Simulation summary

formula & symmetry & system & method & remark & result & observed \\
\hline
TiTe5 & Cmcm & - & r²SCAN+rVV10 & - & width of the energy window where the principal components of Re ε differ in sign 0.00 eV; C* value in CIELAB colour space 2; CIELAB lightness 73; a* -1; CIE b* 2; solar-weighted absorptance of a planar surface 50 % & - \\
beta-cristobalite silicon(IV) oxide & I$\bar{4}$2d & - & HSE06 & - & atomic volume 15.4 Å³/atom & SiO2 (P3221): volume = 13.03 Å³/atom (diffraction) \\
LiBi3S5 & C2/m & - & r²SCAN+rVV10 & - & static k value 108.2 & - \\
CaHgSi & F-43m & (210) surface & r²SCAN & perhaps lowered by a distortion & surface formation energy 0.62 J m-2 & - \\